Simulation summary

## orthorhombic ordered NaAlTe1.5S0.5 [Cmcm, No. 63]
DFT-r2SCAN results
cell volume per atom: 27.4 Å³ per atom

## orthorhombic Mo2O11V2 [Pmn21, No. 31]
DFT-r2SCAN results
magnetic moment: 0.00 μ_B/atom

## (0001) trigonal N3NaTa2 surface [P-3m1, No. 164]
DFT-r2SCAN results
γ_surf: 1.01 J/m^2

## (001) tetragonal BrCa2KSb2Te2Y2Zr surface [P4/nmm, No. 129], slab: large
RPBE results
remark: relaxed again to a volume 14% larger than its try's
DFT-RPBE OH adsorption energy: 0.68 eV
DFT-RPBE OOH adsorption energy: 3.68 eV
E_ads(OH) − E_ads(OOH) (RPBE): -3 eV

## triclinic CuO5Si2 [P-1, No. 2]
r2SCAN+U+rVV10 results
cell volume per atom: 14.1 Å³ per atom

## AcNi2As2 [Pnma]
DFT-PBEsol results
bulk modulus: 108 GPa

## Y8AgIn7O24 [P-1], (1-10) surface
DFT-r2SCAN results
γ_surf: 1.15 J/m^2

## SrCaOBrCl [C2/m], (101) surface
DFT-r2SCAN results
γ_surf: 0.35 J/m^2

## cubic Co15Ga16Mo16 [I-43m, No. 217]
DFT-r2SCAN results
formation enthalpy: -0.01 eV atom⁻¹

## tetragonal GeLaPd [P4/nmm, No. 129]
DFT-r2SCAN results
cell volume per atom: 23.0 Å³ per atom

## hexagonal Cd15In3N19Zr36 [P-6m2, No. 187]
DFT-r2SCAN results
shear modulus G: 81 GPa
Young's modulus (Y): 202 GPa

## orthorhombic AlP (aluminum phosphide) [Pbca, No. 61], (100) facet, against: water
band alignment (HSE06, as a correction to r2SCAN+rVV10) results
HER driving force of conduction-band electrons at pH 7 from HSE06: 0.67 eV
OER driving force of photogenerated holes at pH 7 from HSE06: 0.83 eV
HSE06 limiting driving force for water splitting at pH 7 on the most stable surface: 0.67 eV

## orthorhombic O5TaV [Cmcm, No. 63]
DFT-r2SCAN results
shear modulus G: 40 GPa
Young's modulus (Y): 106 GPa

## (013) monoclinic Al2In2Pd7Pt surface [Pm, No. 6]
r2SCAN+rVV10 results
γ_surf: 1.70 J/m^2

## Ba2CdAs2 [Pmmn]
DFT-HSE06 results
calculated bandgap energy: 0.99 eV

## monoclinic N49Ta30 [Cm, No. 8]
DFT-r2SCAN results
cell volume per atom: 12.9 Å³ per atom

## K3Na(SeO4)2 [C2/c], (310) surface, another cut
DFT-r2SCAN results
remark: may be polar
γ_surf: 0.74 J/m^2

## monoclinic Dy4O5S [P2/m, No. 10]
G0W0 with the Wannier-Mott model (from r2SCAN) results
remark: with the binding by the Wannier-Mott model; 4f levels left out
calculated G0W0+BSE optical gap: 3.75 eV
G0W0-BSE energy of the first direct exciton: 3.75 eV

## cubic AsNb3 [Pm-3n, No. 223], interstitial oxygen atom
DFT-r2SCAN results
remark: in a cell of 16 atoms
E_bind (single O interstitial): 2.28 eV
V(host + one O atom) − V(host): 12.7 Å^3

## orthorhombic HgSO4 (mercuric sulfate) [Pmn21, No. 31]
the study of doping limits (r2SCAN, against HSE06's band edges) results
p-type Fermi level limit above Ev: 0.85 eV
EC − EF at the n-type doping limit: 0.39 eV

## (0001) ilmenite-type magnesium metastannate surface [R-3, No. 148]
DFT-r2SCAN results
semilocal ionisation potential IP = E_vac − EV: 6.22 eV
electron affinity (semilocal DFT): 2.69 eV

## Na3AuTe2Br12 [P-1]
r2SCAN+rVV10 results
ρ: 4.45 g/cm3
energy relative to competing phases: 30 meV atom⁻¹
cohesive energy (E_coh): 2.48 eV atom⁻¹

## tetragonal CoNPt [P4/mmm, No. 123]
DFT-r2SCAN results
formation enthalpy: 0.32 eV atom⁻¹

## tetragonal FInRa2Sb2 [P42/mcm, No. 132]
DFT-r2SCAN results
ρ: 6.53 g/cm3
energy relative to competing phases: -13 meV atom⁻¹
cohesive energy (E_coh): 3.57 eV atom⁻¹

## monoclinic Ge5Rh3Tm2 [C2/c, No. 15]
DFT-r2SCAN results
shear modulus G: 25 GPa
Young's modulus (Y): 72 GPa

## tetragonal Cr8Mn [I4/mmm, No. 139]
DFT-PBEsol results
ρ: 7.82 g/cm3
energy relative to competing phases: 14 meV atom⁻¹
total DOS at the Fermi energy: 0.55 per eV per atom

## (111) half-Heusler MgNiSb surface [F-43m, No. 216], NM calculation
r2SCAN+rVV10 results
γ_surf: 1.26 J/m^2

## hexagonal Ba2NiSn3 [P-62m, No. 189]
DFT-r2SCAN results
formation enthalpy: -0.43 eV atom⁻¹

## K4CuCl5 [Cmcm]
DFT-r2SCAN results
ρ: 2.30 g/cm3
energy relative to competing phases: 37 meV atom⁻¹
cohesive energy (E_coh): 3.25 eV atom⁻¹

## rhombohedral Mo2NbNi6O17Sb [R3, No. 146]
r2SCAN+U+rVV10 results
bulk modulus: 91 GPa

## tetragonal Ba2OTe [P4/nmm, No. 129]
r2SCAN+rVV10 results
magnetic moment: 0.00 μ_B/atom

## orthorhombic antiperovskite OSiSr3
DFT-HSE06 results
cell volume per atom: 25.6 Å³ per atom
measured: volume = 25.54 Å³/atom (diffraction)